Simulation summary

SrTiSi2 (Pmc21, #26), at 2 GPa by PBEsol → lattice parameter a 3.648 Å, cell parameter along the b axis 6.510 Å, lattice parameter c 7.089 Å, density ρ 3.781 g cm⁻³, mean nearest-neighbour (NN) spacing 2.599 Å, shortest Si nearest-neighbour distance 2.400 Å
GaB3N2P2 (Pmm2, #25) by GLLB-SC → computed Eg^dir 2.222 eV
ordered GaSe0.25S0.75 (P3m1, #156), -1.6% biaxial strain in the (0001) plane by PBE+D3(BJ) → strain perpendicular to the (0001) plane 0.858 %
PbTi2HfO6 (P4/mmm, #123) by PBE → mean atomic volume 11.8 Å³/atom
tetragonal NaAlH4 by PBEsol → computed Eg^dir 4.462 eV
K3As (Fm-3m, #225) by optB88-vdW → mean atomic volume 32.5 Å³/atom [measured: K3As (P63/mmc): volume = 36.99 Å³/atom (diffraction)]
PbZnS2 (P-6m2) by optB88-vdW → formation energy from the elements -0.60 eV per atom
Co3Pt3Al2 (Fmmm, #69) by EAM (force field) (remark: doubtful: it relaxed to a cell whose proportions differ from the given one's by over 8%) → shear modulus (VRH average) 61.11 GPa, E_Hill 166.2 GPa